DFT results

Calculations on Pd3PtSi8 [Pm-3m] with HSE06 hybrid DFT yield an enthalpy of formation of -0.29 eV/atom.
Calculations on β-TaNO [P21/c] with DFT-LDA yield an average volume per atom of 10.4 Å³/atom. In experiments on it, the volume is 10.66 Å³/atom (diffraction).
With r2SCAN meta-GGA, we obtain for Ru2Cu [P-6m2] an average volume per atom of 13.2 Å³/atom.
Calculations on In4As3Bi [Amm2] with GFN1-xTB (tight binding) yield a min. optical phonon freq. at Γ (imag. as negative) of -29.20 cm-1.
Calculations on Zr2FeRh [Cmmm] with PBEsol+DMFT yield a calculated E_g of 0.00 eV.
With r2SCAN meta-GGA, we obtain for AlB4N3P2 [R3m] (-3% biaxial strain in the (0001) plane) a strain perpendicular to the (0001) plane of 0.812 %.
With r2SCAN+D3(BJ)-ATM, we obtain for γ-lithium metaborate a mean high-frequency relative permittivity of 2.816, an orientationally averaged refractive index in the long-wavelength limit of 1.678 and a double refraction (n_e − n_o) of 0.019.
With r2SCAN meta-GGA, we obtain for Cs3TaS2Se2 [Fmm2] a theoretical density of 4.210 g/cc, an average distance from each atom to its closest neighbor of 2.764 Å, an a of 10.72 Å, a lattice parameter b of 13.35 Å, a length of lattice vector c of 8.835 Å and an average of the 6 shortest interatomic distances from the Cs site of 3.652 Å.
With r2SCAN meta-GGA, we obtain for BeCdSn2As4 [I-4] a theoretical density of 5.430 g/cc, an average distance from each atom to its closest neighbor of 2.421 Å, an a of 5.846 Å, a length of lattice vector c of 11.79 Å and an average of the 4 shortest interatomic distances from the Sn site of 2.630 Å.
With PET-OMAD-S (machine-learned potential), we obtain for Cu2TeS [Cmc21] (remark: without LO-TO splitting) a highest Γ-point phonon frequency of 350 cm-1.
Calculations on SrIrFeGe2 [F222] with r2SCAN meta-GGA yield an a of 5.874 Å, a lattice parameter b of 5.872 Å, a length of lattice vector c of 10.93 Å, a theoretical density of 8.469 g/cc, an average distance from each atom to its closest neighbor of 2.623 Å and an average distance d_avg from Sr to the 16 nearest atoms of 3.345 Å.
With EAM (force field), we obtain for TiTa2W [C2] a highest Γ-point phonon frequency of the simulation cell of 258.9 cm-1 and an excess enthalpy over a mechanical mixture of Immm TiW3 and Immm TiTa3 of -12.93 meV/atom.
Calculations on SrCaCuAl [Cm] with r2SCAN meta-GGA yield an a of 7.553 Å, a lattice parameter b of 4.363 Å, a length of lattice vector c of 8.088 Å, a theoretical density of 2.861 g/cc, an average distance from each atom to its closest neighbor of 2.865 Å and an average distance d_avg from Cu to the 3 nearest atoms of 2.518 Å.
Calculations on CaMg2Ag2 [I4/mmm] (+2% (100) biaxial strain, out-of-plane dimension fixed) with PET-OMat-S (machine-learned potential) yield an E_strain of 5.191 meV/atom and a mean in-plane normal stress in the tension-positive convention of 1.661 GPa.
With rVV10, we obtain for LaAuAlSi2 [I4mm] a calculated E_g of 0.00 eV.
Calculations on Mn2B2Si [Cmmm] with WC yield a D(E) averaged from about 0.2 eV below to about 0.2 eV above E_F of 0.470 states/eV per atom.
With r2SCAN meta-GGA, we obtain for Ca2RhNi2 [Immm] an a of 4.300 Å, a lattice parameter b of 4.854 Å, a length of lattice vector c of 8.775 Å, a theoretical density of 5.447 g/cc and an average distance from each atom to its closest neighbor of 2.631 Å.
With HSE06 hybrid DFT, we obtain for KAlSbH [R3m] a calculated E_g^dir of 2.639 eV.
With DFT-LDA, we obtain for Hf2SnS3Se3 [P3m1] (-3% (0001) biaxial strain) an average volume per atom of 21.2 Å³/atom.
With DFT-LDA, we obtain for MgThI6 [P-31m] a hole effective mass (harmonic mean over directions) of 0.962 m_e.
Calculations on molybdenum monoarsenide [Cmcm] with HSE12 yield a calculated E_g of 0.00 eV.
Calculations on barium trisulfide [Aea2] with DFT (PBEsol) (remark: doubtful) yield a static relative permittivity of 9.8.
Calculations on SrAg2Te2 [I4/mmm] with DFT (PBEsol) (remark: without LO-TO splitting) yield a highest Γ-point phonon frequency of 133 cm-1.
Calculations on EuPdZnAl2 [Fmm2] with DFT (PBEsol) yield an a of 5.893 Å, a lattice parameter b of 5.907 Å, a length of lattice vector c of 10.95 Å, a theoretical density of 6.584 g/cc, an average distance from each atom to its closest neighbor of 2.635 Å and an average distance d_avg from Pd to the 5 nearest atoms of 2.503 Å.
Calculations on ScInAl2O6 [P-3m1] with rMS-RPBEl yield a CBM effective mass of 0.44 m_e.
Calculations on K2SnZn2Te4 [C2/m] with HSE06 hybrid DFT (remark: without LO-TO splitting) yield a highest Γ-point phonon frequency of 196 cm-1.
Calculations on Zn7STe6 [R-3m] with DFT (PBEsol) (remark: doubtful) yield a D(E) averaged from about 0.4 eV below to about 0.4 eV above E_F of 0.363 states/eV per atom.
With DD-r2SCANH, we obtain for potassium niobate [P4mm] (uniaxial [001] strain of +2%, laterally clamped) a calculated E_g of 3.60 eV.
With r2SCAN meta-GGA, we obtain for Ta3Cu2 [I4/mmm] (at 4 GPa) an average volume per atom of 15.3 Å³/atom.
With GFN1-xTB (tight binding), we obtain for In6P3As2Sb [P3m1] (remark: without LO-TO splitting) a highest Γ-point phonon frequency of 348 cm-1.
With PBEsol+D3(BJ), we obtain for Al2PAs [Pmc21] a calculated E_g of 1.63 eV.
With r2SCAN meta-GGA, we obtain for SrHOBr [P63mc] (remark: without LO-TO splitting) a highest Γ-point phonon frequency of 3747 cm-1.